Simulation summary

1. ordered BiIn₀.₅Ga₀.₅O₃ in #187: DFT (LDA) calculated E_gap 1.1 eV
2. AlAsBSb in #6, 50% unlike-species pairs, Pm ordering: DFT-PBEsol calculated E_gap 0.0 eV
3. AgIn in #12: PBE+D3(BJ) calculated E_gap 0.0 eV
4. ordered W₀.₇₅Mo₀.₂₅ in #10: AM05 calculated E_gap 0.0 eV
5. Al₂CoRu in #123, keeping the RuRhAl₂ lattice: r2SCAN+rVV10 calculated E_gap 0.0 eV
6. C₂Ge₂HfSi₃ in #156, under 4 GPa: MS2 calculated E_gap 0.0 eV
7. CdZnTe2 in P3m1, at 6 GPa: DFT-PBEsol calculated E_gap 1.0 eV
8. ordered InSb₀.₅P₀.₅ in #115, keeping the In₂AsP lattice: mBJ+SOC calculated E_gap 0.5 eV
9. Al₃As₅In₃P in #156, under biaxial strain of -1.5% in the (0001) plane: DFT (LDA) calculated E_gap 0.5 eV
10. ordered Sn₀.₂₅Ge₀.₂₅Si₀.₅O₂ in #6, under biaxial strain of +1% in the (010) plane: HSE06@PBE calculated E_gap 3.7 eV
11. ordered Mo₀.₂₅W₀.₇₅S₂ in #160, under biaxial strain of -0.75% in the (0001) plane: PBE+D3(BJ) calculated E_gap 0.9 eV [lab value: Mo0.25W0.75S2 (R3m): optical gap 1.9 eV (nanostructure, 1 layer, 295 K, reflectance contrast)]
12. SnSi4C5 in Imm2: PBE+D3(BJ) calculated E_gap 0.9 eV
13. GaP in R-3m: DFT (LDA) calculated E_gap 0.7 eV [lab value: GaP (F-43m): band gap 2.25 eV (p-type)]
14. sarcopside-type Ni₃O₈P₂ in #14, uniaxial [010] strain of +3%: DFT-PBEsol calculated E_gap 0.8 eV [lab value: unstrained Ni3O8P2 (P21/c): band gap 4.74 eV (powder, diffuse reflectance)]
15. CSi in #156, under 1.5 GPa: DFT-PBE calculated E_gap 1.8 eV [lab value: CSi (4H, P63mc) at ambient pressure: band gap 3.26 eV (indirect)]
16. orthorhombic CaCl₂ in #58: DFT (LDA) calculated E_gap 5.2 eV [lab value: band gap 10.5 eV (single crystal, XPS and quantum yield)]
17. GaSi in #225: DFT-r2SCAN calculated E_gap 0.0 eV
18. SrCd2As2 in P-3m1: DFT-PBE (remark: doubtful: the gap is so narrow that the bands may be crossed or inverted) calculated E_gap 0.1 eV
19. CuFeNi₄S₈ in #216, uniaxial [111] strain of +2%: WC calculated E_gap 0.0 eV
20. SiGe in P3m1, +1.5% biaxial strain in the (0001) plane: DFT-PBE calculated E_gap 0.5 eV [lab value: Si0.5Ge0.5 (alloy, amorphous): optical gap 1.43 eV (film, hydrogenated a-Si,Ge:H, about 50 at.% Ge, magnetron sputtered, Tauc plot)]
21. S₃SeSnZr in #156, -3.6% (0001) biaxial strain, out-of-plane dimension fixed: DFT-HSE06 (remark: doubtful: the step to a band edge, which was taken from another method's bands, may not hold here) calculated E_gap 0.6 eV
22. C₇NbTa₆ in #166, under 9 GPa: RPBE calculated E_gap 0.0 eV
23. CNTaW in #160: DFT-PBEsol calculated E_gap 0.0 eV
24. Hf₃N₈Sn₃ in #174, under 10 GPa: DFT-PBE calculated E_gap 1.0 eV
25. GaInN₃Y in #12, under 12 GPa: HSE06@PBE calculated E_gap 2.0 eV
26. FeCo4Ni3 in P-4m2: DFT-PBEsol calculated E_gap 0.0 eV
27. S in #154, uniaxial [1-100] strain of -3%: DFT-HSE06 calculated E_gap 2.7 eV [lab value: unstrained S (orthorhombic, Fddd): band gap 2.6 eV]
28. ordered MoS₀.₂₅Te₁.₇₅, freestanding sheet: rVV10 calculated E_gap 0.0 eV
29. ordered Zr₀.₅Ti₀.₅NI in #25, uniaxial [100] strain of -2.4%: PBE+D3(BJ) calculated E_gap 0.3 eV
30. ordered Hf₀.₈Ti₀.₂C in #71, +1.6% (100) biaxial strain, out-of-plane dimension fixed: DFT-r2SCAN calculated E_gap 0.0 eV
31. AlAs in #63: DFT (LDA) calculated E_gap 0.0 eV [lab value: AlAs (zincblende, F-43m): band gap 2.13 eV (300 K)]
32. MnTa₂V in #10, under biaxial strain of +2% in the (001) plane: vdW-DF-cx calculated E_gap 0.0 eV